Calculated properties

- Cd3Be3S2Se4 [P3m1]: SevenNet-0 (machine-learned potential) E$_f$ -0.61 eV/atom
- Mg2ZrSnO6 [R3]: HSE06 (remark: doubtful) hole effective mass m$_h$* harmonically averaged over directions 2.008 m0
- CClF3 [Cmc21], at 3 GPa: HSE06+D3 average volume per atom 13.5 Å³ per atom
- BFe [Cmcm], +0.5% uniaxial strain parallel to [010]: PBEsol density of electronic states g(E) within roughly 0.2 eV on either side of the Fermi level 0.815 states/eV per atom, mean carrier speed at the Fermi energy 2.494 10⁵ m/s, spin polarisation of the electronic states near the Fermi level -53.70 %, maximum local spin moment 1.194 μB, MAE (positive for easy axis) 0.029 meV per atom, magneto-crystalline anisotropy energy (MAE) per volume (positive values favour an easy axis) 0.599 MJ/m³ [lab value: unstrained BFe (Pnma): ordered moment = 1.1 μB (for Fe, 4 K, magnetisation), magnetic anisotropy constant = 0.4 MJ/m³ (an effective constant for the orthorhombic crystal, at room temperature)]
- Ga$_7$N$_2$P$_5$ [I-4m2], +1.5% uniaxial strain parallel to [001]: r2SCAN cell length a 3.666 Å, lattice constant c 36.47 Å, ρ$_{calc}$ 4.548 g/cm^3, mean nearest-neighbor separation 2.220 Å, shortest N–neighbor distance in the first coordination shell 2.087 Å, longest N–neighbour distance in the first coordination sphere 2.087 Å
- Ag$_2$AlCaSe$_4$ [I222], fixed BaAg$_2$AlSe$_4$ cell: LDA density of electronic states g(E) within roughly 0.2 eV on either side of the Fermi level 0.329 states/eV per atom
- Pd8TeS [P-4], +1.5% shear strain between [110] and [001]: PBEsol calculated bandgap energy 0.00 eV
- CuNi$_6$Pt [P4/mmm]: r2SCAN+rVV10 net magnetization 0.59 μB/atom
- Ag$_4$HfSc$_5$ [P4/mmm]: r2SCAN E$_f$ -0.21 eV/atom
- Mg4CoPd2Ag [R-3m]: PET-OMat-S (machine-learned potential) (remark: not the ground state; without LO-TO splitting) maximum zone-center phonon frequency (no LO-TO splitting) 284 1/cm
- La$_2$N$_3$ [P-3m1]: LDA average volume per atom 16.2 Å³ per atom
- ordered YP$_{0.2}$As$_{0.8}$ [Immm]: vdW-DF-cx density of electronic states g(E) within roughly 0.2 eV on either side of the Fermi level 0.109 states/eV per atom